| Formula | Space group | Method | Remark | Theoretical band gap [eV] | experimental value |
|---|---|---|---|---|---|
| La3ScAlS7 | P63 | DFT-HSE06 | - | 0.00 | - |
| CuAl2Si2As5 | P1 | DFT-HSE06 | - | 1.40 | - |
| Zn2GeO4 | Pmn21 | DFT-r2SCAN | - | 2.75 | Zn2GeO4 (R-3): band gap 4.68 eV |
| Cu4Ga4Si7P12Se4 | P1 | DFT-HSE06 | - | 1.86 | - |
| Ba3AlO4F | I4/mcm | G0W0 with spin-orbit coupling | - | 6.34 | - |
| Mg2In4Se3S5 | R3m | r2SCAN+rVV10 | - | 1.78 | - |
| NaBiSe2 | R-3m | DFT-HSE06 | - | 1.70 | - |
| K3Li2Cu3Ti4O12 | C2/m | r2SCAN+U | - | 2.09 | - |
| Ge10Te3 | Im-3 | DFT-HSE06 | - | 0.67 | - |
| alpha-BeCl2 | Ibam | DFT-HSE06 | - | 7.85 | - |
| Ge4SiO4Te2Se4 | I-4 | DFT-HSE06 | - | 2.75 | - |
| MgSi4C4 | P-6m2 | DFT-r2SCAN | - | 1.13 | - |
| Nd2LuGa5O12 | I-42d | DFT-HSE06 | 4f levels left out | 5.03 | - |
| Ti5O9(SO3) | P-1 | DFT-HSE06 | - | 3.85 | - |
| BiSbSe4 | C2/m | DFT-HSE06 | - | 1.04 | - |
| Rb2GdYS4 | R-3m | DFT-r2SCAN | - | 2.73 | - |
| LuMo5ReSe2S6 | P1 | DFT-HSE06 | - | 1.62 | - |
| Be2PN3 | Imm2 | DFT-HSE06 | - | 4.08 | - |
| pyrochlore TlTaO3 | - | DFT-HSE06 | - | 1.03 | - |
| MgTiO2F2 | Cmmm | DFT-r2SCAN | - | 3.23 | - |
| ordered Mg0.5Zn0.5O | Cmmm | G0W0 with spin-orbit coupling | - | 4.62 | Mg0.5Zn0.5O (alloy, P63mc): band gap 4.5 eV (film) |
| ordered TiNI0.5Cl0.5 | Pmma | r2SCAN+rVV10 | - | 0.39 | - |
| Mg4Zr13O30 | P-1 | DFT-r2SCAN | - | 4.29 | - |
| ScAlTeO6 | P42nm | DFT-HSE06 | - | 4.28 | - |